DFT results

We ran r2SCAN+rVV10 on Fe3PtB2 (#38) and found that its largest local moment is 2.99 Bohr magnetons, its μ_0M_s is 0.00 T, its absolute value of the spin polarization at E_F is 0.00 % and its energy by which FM order is favored over the best competing order is -28 meV per magnetic atom. We ran r2SCAN+rVV10 on CaMoO3 (#62) and found that its V/N is 11.7 A^3/atom. Experimentally, it has a volume of 11.84 Å³/atom (diffraction). We ran r²SCAN on Mg2InRuO6 (#146) and found that its modulus of elasticity in shear is 78 GPa and its Young's modulus (Y) is 201 GPa. When C21N (#2) is calculated with r2SCAN+rVV10, the theoretical VBM–CBM gap is 0.00 eV. When HfTi4As3 (#62) is calculated with r²SCAN, the modulus of elasticity in shear is 62 GPa and the Young's modulus (Y) is 163 GPa. We ran r²SCAN on CaAu3BiF2 (#129) and found that its E_form is -1.53 eV per atom. We ran r2SCAN+U on Fe2WO6 (#9) and found that its bulk modulus K is 114 GPa. When NbMoMn4AlSn(001) surface (#123) is calculated with r2SCAN+rVV10, the surface energy γ is 1.67 J/m².